DFT results

Task: estimate the HSEsol result for ZnNa₂SiS₄ (No. 7).
Answer: calculated band gap 4.31 eV

Q: What does DFT (r2SCAN) give for Al₂Co₃Si₂ (No. 65)?
A: The calculated band gap is 0.00 eV.

Q: What does hybrid DFT (HSE06) give for PbLi₂GeI₆ (No. 2)?
A: The calculated band gap is 2.51 eV.

Q: What does GW (G0W0 from r2SCAN) give for La₂BrCl₂ (No. 12) (start: r²SCAN)?
A: The calculated band gap is 0.93 eV.

Task: estimate the DFT (r2SCAN) result for CuGd₃O₆ (No. 12).
Answer: calculated band gap 0.98 eV

Q: What does hybrid DFT (HSE06) give for MgNa₂Si₅O₁₂ (No. 5)?
A: The calculated band gap is 6.85 eV.

Q: What does DFT (r2SCAN) give for cubic WCdPb₂O₆?
A: The calculated band gap is 2.70 eV.

Q: What does hybrid DFT (HSE06) give for AuCs₂Cl (No. 123)?
A: The calculated band gap is 2.63 eV.

Task: estimate the DFT-PBE result for Sr₂SiS₄ (No. 4).
Answer: calculated band gap 3.14 eV
When Sr2SiS4 (P21/m) is measured, the optical gap is 4.35 eV (roughly, the onset of absorption, at an unstated temperature, by diffuse reflectance, on a powder).

Task: estimate the DD-RSH-CAM with spin-orbit coupling result for Al₂BaSe₂S₂ (No. 5).
Answer: calculated band gap 5.23 eV

Task: estimate the DFT (r2SCAN) result for Hf₂UScN₄ (No. 160).
Answer: calculated band gap 0.00 eV

Q: What does DD-r2SCANH give for vanadium(V) oxide (No. 63)?
A: The calculated band gap is 4.62 eV.
Experimentally, V2O5 (Pmmn) has a band gap of 2.3 eV.

Task: estimate the an optimally tuned hybrid with spin-orbit coupling result for Hg₃S₂I₂ (No. 199).
Answer: calculated band gap 3.04 eV
Measurements on Hg3S2I2 (Imma) find a band gap of 2.25 eV (indirect).

Q: What does r2SCAN+rVV10 give for Zn₄Cs₃Sb₅O₁₈ (No. 12)?
A: The calculated band gap is 1.11 eV.

Q: What does hybrid DFT (HSE06) give for ScAgSe₂ (No. 166)?
A: The calculated band gap is 1.89 eV.

Task: estimate the r2SCANh result for ZnLiKCl₄ (No. 3).
Answer: calculated band gap 5.91 eV